First-principles data

With PBEsol, we obtain for MgZn5O6 [P31m, #157] a lattice constant a of 5.607 Å and a lattice constant c of 5.200 Å.

Calculations on a neutral Ga monovacancy (VGa) (next to 4 P) in Ga2AlP2As [P3m1, #156] (supercell of 24 atoms) with LDA yield a calculated widest gap near the Fermi level of 1.245 eV and a calculated gap between filled and empty levels of 0.000 eV.

Calculations on Cu2InGaO4 [Pnnm, #58] with SevenNet-l3i5+D3(BJ) (machine-learned potential) yield a formation energy of -1.22 eV per atom.

With WC, we obtain for Bi replacing Mg (BiMg) in rock salt MgO (site fraction 1/16) (remark: doubtful: the moment doesn't fit the electron count, so bands are partly filled on this k-mesh) a net spin moment of the cell of 0.594 μB and a largest spin moment on one atom of 0.052 μB.

Calculations on the (110) surface of CrFeCoSi [F-43m] (6.0 Å film) with PET-OMat-S (machine-learned potential) yield a surface energy of 2.09 J/m².

Calculations on the (110) face of NbAs [I4_1md, #109] (6.1 Å slab) with LDA yield a mean distance to the nearest neighbour of 2.534 Å, a distance between the film's outermost nuclei of 4.970 Å and a shortest distance between two atoms of 2.433 Å.

With PBE+D2, we obtain for the (111) face of γ′-Ni3Ga (8.1 Å slab) a density of states within about 0.2 eV of the Fermi level of 1.003 states/eV per atom, a spin polarisation near the Fermi level of -38.93 % and a largest spin moment on one atom of 0.300 μB.

Calculations on P replacing Si (PSi) in Ge7Si [P3m1, #156] (site fraction 1/4) with SCAN (remark: doubtful) yield a net spin moment of the cell of 0.377 μB and a largest spin moment on one atom of 0.038 μB.

With PBEsol, we obtain for Mg2AsI [P3m1, #156] a formation energy of -0.82 eV per atom.

With WC, we obtain for the (010) surface of HfCoNiSi2 [C2/m] (7.4 Å film) a work function of 4.47 eV.

Calculations on the (11-20) face of LiNbO3-type LiTaO3 (7.7 Å slab) with PBEsol yield a calculated band gap of 3.06 eV. In experiments on bulk LiTaO3 (R3c), the band gap is 4.8 eV (powder, UV-vis diffuse reflectance).

With PBEsol, we obtain for the (010) face of PtNiGe2 [P2_1/c, #14] (8.9 Å slab) a density of states within about 0.2 eV of the Fermi level of 0.414 states/eV per atom.